Na2MgZrSe4 (space group P2/m), -0.5% biaxial strain in the (010) plane
functional: DFT (PBEsol)
remark: doubtful
average electronic part of the relative permittivity: 8.120
orientationally averaged refractive index in the long-wavelength limit: 2.849

Al3 V2 (space group C2/m, No. 12)
functional: r2SCAN meta-GGA
lattice parameter along the a axis: 9.144 Å
cell length b: 3.382 Å
c-axis lattice parameter: 6.420 Å
volumetric mass density: 4.235 g cm⁻³
average distance from each atom to its closest neighbor: 2.601 Å
angle β between the conventional lattice vectors a and c: 133.8 degrees

Ag1 Nb1 Zn2 (space group P4/mmm, No. 123)
functional: DFT-LDA
mean density of states in a window of roughly ±0.2 eV centred on EF: 0.372 states/eV per atom
mean Fermi velocity ⟨vF⟩: 6.206 10⁵ m/s

Cu1 O1 Se1 Y1 (space group P4/nmm, No. 129), P = 7.5 GPa
functional: r2SCAN meta-GGA
lattice parameter along the a axis: 3.806 Å
c-axis lattice parameter: 8.411 Å
volumetric mass density: 6.745 g cm⁻³
average distance from each atom to its closest neighbor: 2.332 Å
shortest O–X distance (X in the first shell): 2.208 Å
maximum first-shell O–neighbour separation r_max: 2.208 Å
experimental value: Cu1 O1 Se1 Y1 (P4/nmm) at ambient pressure: a = 3.881, c = 8.743 Å

Nb2TaC3 (space group Immm)
functional: r2SCAN+SOC
mean density of states in a window of roughly ±0.2 eV centred on EF: 0.323 states/eV per atom

K3 Lu1 O8 Ta2 (space group P-3m1, No. 164)
functional: DFT (PBEsol)
elastic tensor component C33: 95.52 GPa
elastic tensor component C44: 11.67 GPa
νH: 0.270
longitudinal wave velocity of the polycrystalline aggregate: 3.724 km s⁻¹
aggregate shear-wave velocity VS: 2.092 km s⁻¹
θD^el: 269.2 K

ordered CdSe0.5S0.25Te0.25 (space group Pm, No. 6)
functional: PET-OMat-S+D3(BJ) (machine-learned potential)
V/N: 29.2 Å³/atom

In1 S3 Sb1 (space group Cmc2_1, No. 36), ε_[010] = -1.2%, uniaxial
functional: HSE06+D3(BJ)
remark: without LO-TO splitting
highest Γ-point phonon frequency: 334 cm^-1

Al4 Ni2 Ta1 Ti1 (space group Pmm2, No. 25), ε_[001] = -2%, uniaxial
functional: PET-OMat-S (machine-learned potential)
remark: doubtful: it relaxed to a cell whose proportions differ from the given one's by over 8%
energy difference ΔE with respect to the unstrained lattice: 2.689 meV atom⁻¹
applied uniaxial stress (σ > 0 for tension): -2.898 GPa

ordered Mg0.5Cd0.5Se0.25S0.75 (space group P1, No. 1)
functional: r2SCAN+D4
remark: doubtful: it includes the strain energy of another functional's geometry
enthalpy of mixing ΔH_mix from the Pc end members MgCdSe2 and MgCdS2: 11.76 meV atom⁻¹

ordered Sr1.75Ca0.25As (space group R3m, No. 160)
functional: HSE06 hybrid DFT
calculated band gap Eg: 0.00 eV

Ni2 Si2 Ti1 (space group I4/mmm, No. 139)
functional: DFT (PBEsol)
calculated band gap Eg: 0.00 eV

BaAgZn2 (space group R3m)
functional: r2SCAN meta-GGA
V/N: 25.6 Å³/atom

Hf2 In1 N1 (space group R-3m, No. 166)
functional: HSE03
mean density of states in a window of roughly ±0.2 eV centred on EF: 0.342 states/eV per atom
mean Fermi velocity ⟨vF⟩: 5.083 10⁵ m/s

Sn3 Te1 (space group P4/mmm, No. 123)
functional: MS0
V/N: 29.2 Å³/atom

C2 Zr3 (space group R3m, No. 160)
functional: r2SCAN meta-GGA
c-axis resistivity scaling figure of merit (ρ0λ): 41.88 10⁻¹⁶ Ω m²

Au1 In1 Ti1 (space group F-43m, No. 216), (001) biaxial strain, ε∥ = +3%, ε⊥ = 0
functional: HSE06 hybrid DFT
calculated lowest direct bandgap: 0.948 eV

La1 Mo1 N2 (space group P4/mmm, No. 123)
functional: r2SCAN meta-GGA
basal-plane ρλ: 9.399 10⁻¹⁶ Ω m²
c-axis resistivity scaling figure of merit (ρ0λ): 28.24 10⁻¹⁶ Ω m²

Hg1 Ti1 (space group Pmma, No. 51), lattice fixed to that of TiAu
functional: HSE06 hybrid DFT
lowest zone-center optical phonon frequency (negative if imaginary): 71.53 cm^-1

SrHfSi2O7 (space group Cmcm)
functional: HSE06+BSE
binding energy Eb of the lowest-energy direct exciton: 1.425 eV
E_opt (first bright exciton): 4.930 eV
index of refraction at 589 nm (excitons included): 1.804

B1 F1 S1 (space group Amm2, No. 38)
functional: HSE06+D3
calculated band gap Eg: 3.79 eV

CuInSiS4 (space group I-4)
functional: MACE-MPA-0 (machine-learned potential)
elastic tensor component C44: 30.96 GPa
νH: 0.290
longitudinal wave velocity of the polycrystalline aggregate: 4.397 km s⁻¹
aggregate shear-wave velocity VS: 2.390 km s⁻¹
θD^el: 282.1 K

Ni1 Si2 Y2 Zn1 (space group Pmm2, No. 25), P = 10 GPa
functional: DFT (PBEsol)
remark: doubtful: it relaxed to a cell whose proportions differ from the given one's by over 8%
mean density of states in a window of roughly ±0.2 eV centred on EF: 0.477 states/eV per atom

Mg1 Rh1 Ti1 Tl1 (space group F-43m, No. 216)
functional: TM
V/N: 16.8 Å³/atom

Ga1 Ta1 (space group Cmmm, No. 65)
functional: OFR2
mean Fermi velocity ⟨vF⟩: 5.691 10⁵ m/s

InAlO3 (space group R3m), -1.2% biaxial strain in the (11-20) plane
functional: PBEsol on HSE06 bands+SOC
mean mobility of electrons over crystal directions at 300 K: 314.4 cm²/Vs
electron mobility (strain-plane average, 300 K): 304.1 cm²/Vs
electron drift mobility at 300 K, perpendicular to the strain plane: 335.0 cm²/Vs

CrCo2Al (space group Fm-3m), +2% biaxial strain in the (001) plane, other dimensions held
functional: rSCAN
mean density of states in a window of roughly ±0.2 eV centred on EF: 0.681 states/eV per atom
mean Fermi velocity ⟨vF⟩: 1.933 10⁵ m/s
spin polarization around the Fermi energy: 81.71 %
maximum spin magnetic moment on a single atom: 1.731 Bohr magnetons

Hf2 N6 Ta1 Zr3 (space group R32, No. 155)
functional: HSE06 hybrid DFT
calculated band gap Eg: 0.00 eV

N3 Ti4 (space group I4/mmm, No. 139)
functional: DFT (PBEsol)
ρ(300 K): 31.1 μΩ-cm

Mn3FeNi2Al6 (space group Cmmm)
functional: r2SCAN meta-GGA
remark: doubtful
V/N: 12.5 Å³/atom

Cd6 Se3 Te4 Zn1 (space group R3m, No. 160)
functional: HSE06 hybrid DFT
V/N: 31.6 Å³/atom

Au2 Mg1 S1 Se3 Si1 (space group Cm, No. 8)
functional: DFT (PBEsol)
remark: doubtful
hole effective mass (harmonic mean over directions): 0.164 m_0